Simulation summary

formula; space group; method; average volume per atom [Å3/atom]; experiment
Ag₂MgNd; R3̄m, rhombohedral; DFT (PBEsol); 21.8; -
C₃H₆P₂O₃; Pmn2₁, orthorhombic; r²SCAN+D4; 10.7; volume 11.12 Å³/atom (173 K, diffraction)